DFT results

Ba2H6Zn (space group P-3m1, no. 164), +1.2% (0001) biaxial strain
functional: DFT-PBEsol
static relative permittivity: 16.1

rock-salt CaO (space group Fm-3m), -1.6% biaxial strain in the (111) plane
functional: r2SCAN+D3(BJ)-ATM
static relative permittivity: 12.9
expt.: unstrained CaO (Fm-3m): static permittivity 11.1 (infrared dielectric response)

NaPbIrH6 (space group F-43m)
functional: DFT-PBEsol
static relative permittivity: 23.3

LuBS3 (space group C2/m), on the lattice of LaBS3
functional: DFT-PBEsol
static relative permittivity: 19.9

F6GaY (space group R-3, no. 148), lattice parameters set to InGaF6 values
functional: DFT-r2SCAN
static relative permittivity: 7.4

HgMgS4Zn2 (space group I-42m, no. 121)
functional: r2SCAN+D3(BJ)
static relative permittivity: 9.6

Br2Cs2I4NaRh (space group C2/m, no. 12)
functional: r2SCAN+D3(BJ)
static relative permittivity: 7.1

F3O3Rb3Te (space group R3, no. 146)
functional: DFT-PBEsol
static relative permittivity: 7.8

BiIn3O12Sb4 (space group P1, no. 1)
functional: DFT-PBEsol
static relative permittivity: 14.0

RbKLi2Se2 (space group P4mm), -1.5% biaxial strain in the (110) plane
functional: DFT (LDA)
static relative permittivity: 7.9

Co2P2SSe (space group P21, no. 4)
functional: LDA+U
static relative permittivity: 23.4

Al2GeSe (space group I-42d, no. 122), +3% (001) biaxial strain
functional: DFT-PBEsol
remark: doubtful
static relative permittivity: 14.7

Ba2CdH6 (space group Fm-3m, no. 225)
functional: DFT (LDA)
static relative permittivity: 19.8

CdSc2SeTe3 (space group P1, no. 1)
functional: DFT-PBEsol
static relative permittivity: 11.3

Zn5S3Te2 (space group Imm2)
functional: DFT-PBEsol
remark: doubtful
static relative permittivity: 10.6

yttrium sulfide (space group Fddd, no. 70)
functional: DFT-PBEsol
static relative permittivity: 15.6